crystal  space group  system  expt.  functional  remark  result
VOCl  -  sheet, -2% biaxial strain in its plane  -  HSE  doubtful: this k-mesh is coarse for a metal  electron affinity (EA) 4.71 eV
zinc-blende InP  F-43m, no. 216  -  band gap 1.34 eV (zincblende, 300 K)  GW (G₀W₀@PBE)  -  calculated Eg^dir 1.183 eV
orthorhombic CdSn3O4  Amm2, no. 38  cell parameters taken from Sn3ZnO4  -  GGA-PBE  -  N(E) within ~0.2 eV of EF 0.055 states/eV per atom
tetragonal AlGa4NAs4  I-4m2, no. 119  -  -  PBE+D3(BJ)  doubtful: the gap is so narrow that the bands may be inverted  CBM effective mass 0.03 mₑ
rhombohedral NaKI2  R-3m, no. 166  ε_biax = +3% in the (0001) plane  -  r2SCAN0  -  calculated Eg^dir 5.707 eV
orthorhombic GeSiO4  Cmmm, no. 65  ε_biax = +2% in the (001) plane  -  PET-OMat-S (machine-learned potential)  -  strain-induced change in total energy 7.643 meV/atom; mean in-plane stress (negative in compression) 6.531 GPa
hexagonal CuCo  P-6m2, no. 187  -  -  DFT-LDA  -  total magnetic moment per atom 0.78 Bohr magnetons per atom
GaAlN2  P3m1  -2% uniaxial strain along [1-100]  -  GGA-PBE  -  hole conductivity effective mass (directional harmonic mean) 0.596 mₑ; strain-induced change in total energy 4.246 meV/atom; σ (uniaxial, tension positive) -5.946 GPa
Mg5ZnO6  Cmmm  -  -  r2SCANh  -  calculated bandgap energy 4.48 eV
monoclinic CdBe5O6  Cm, no. 8  -  -  MACE-MPA-0 (machine-learned potential)  -  polycrystalline shear modulus in the Voigt-Reuss-Hill approximation 46.19 GPa; E_Hill 122.4 GPa
Hg2Zn2S3Te  P3m1  -  -  GGA-PBE  -  V/N 25.7 Å³ per atom
monoclinic Ni3PtGeSi3  Pm, no. 6  -  -  MACE-MPA-0 (machine-learned potential)  -  lowest zone-centre optic mode frequency (negative when imaginary) 87.85 cm-1
B2 AuTi  -  -  AuTi (orthorhombic Pmma): ordered moment 0.15 μB (for Ti, neutron diffraction)  GGA-PBE  -  N(E) within ~0.2 eV of EF 1.201 states/eV per atom; average band velocity magnitude at EF 2.731 10⁵ m/s; spin polarization around the Fermi energy 25.70 %; highest spin moment of any atom 0.694 μB
orthorhombic VSnLiO4  Imma, no. 74  -  -  PBE+U  -  lattice constant a 6.038 angstrom; unit cell dimension b 6.277 angstrom; lattice parameter c 8.884 angstrom
monoclinic Ti4ZrHfN6  C2/m, no. 12  uniaxially strained by +0.8% along [001]  -  r²SCAN  -  N(E) within ~0.4 eV of EF 0.373 states/eV per atom; strain-induced change in total energy 0.832 meV/atom; σ (uniaxial, tension positive) 3.249 GPa
trigonal NbTaS2Se2  P3m1, no. 156  -  -  r2SCAN+rVV10  -  N(E) within ~0.2 eV of EF 0.814 states/eV per atom
SiO2  Pna21  +3% uniaxial strain along [001], other dimensions held  -  GGA-PBE  -  average nearest-neighbor distance ⟨dNN⟩ 1.625 angstrom; shortest O–X distance (X in the first shell) 1.624 angstrom; distance from oxygen to the furthest atom in its first coordination sphere 1.626 angstrom
tetragonal ZnPtTaSc  P4mm, no. 99  -  -  AM05+SOC  -  N(E) within ~0.2 eV of EF 0.715 states/eV per atom; average band velocity magnitude at EF 3.551 10⁵ m/s
monoclinic NbYO4  P21, no. 4  -  NbYO4 (C2/c): optical gap 4.3 eV (luminescence excitation spectrum)  GGA-PBE  -  calculated Eg^dir 2.924 eV
calcite-type InBO3  -  -  volume 10.36 Å³/atom (296 K, diffraction)  GGA-PBEsol  -  V/N 10.5 Å³ per atom
monoclinic Sc2GeSiO7  Cm, no. 8  ε_biax = +2.4% in the (010) plane  -  GGA-PBE  -  distance from silicon to the furthest atom in its first coordination sphere 1.672 angstrom; out-of-plane strain ε⊥ for the (010) orientation -2.480 %
monoclinic SnK2Cl6  -  -  SnK2Cl6 (Fm-3m): formation enthalpy -1477 kJ/mol (298 K)  MACE-MPA-0 (machine-learned potential)  -  formation energy from the elements -1.60 eV per atom
cubic RbF  Fm-3m, no. 225  uniaxially strained by +1% along [110]  -  GGA-PBE  -  strain-induced change in total energy 0.259 meV/atom; σ (uniaxial, tension positive) 0.360 GPa
tetragonal V2InAgO6  P4/mmm, no. 123  under 8 GPa pressure  -  PET-OMat-S (machine-learned potential)  -  V/N 11.0 Å³ per atom
MgCdHf2O6  Pmn21  -  -  GGA-PBE  doubtful: it includes the strain energy of another functional's geometry  formation energy from the elements -2.85 eV per atom
Pb3GeSn2  P3m1  at 6 GPa  -  GGA-PBE  -  calculated bandgap energy 0.00 eV
monoclinic Al2LaRbAs2  Pm, no. 6  -  -  GGA-PBE  -  V/N 33.5 Å³ per atom
rhombohedral ScYO3  R-3c, no. 167  under 1.5 GPa pressure  -  r²SCAN  -  volume change -0.909 %
Zn2ScAl3O8  R-3m  -  -  GGA-PBEsol  -  hole conductivity effective mass (directional harmonic mean) 1.317 mₑ
Zn3SiS  P3m1  -  -  MACE-MPA-0 (machine-learned potential)  without LO-TO splitting  highest phonon wavenumber at q = 0 (without LO–TO splitting) 259 cm-1
orthorhombic Bi2PbPt4Sb  Pmm2, no. 25  -  -  SevenNet-l3i5 (machine-learned potential)  -  bulk modulus 100 GPa
ilmenite-type SnMgO3  R-3, no. 148  -  -  MACE-MPA-0 (machine-learned potential)  -  V/N 11.7 Å³ per atom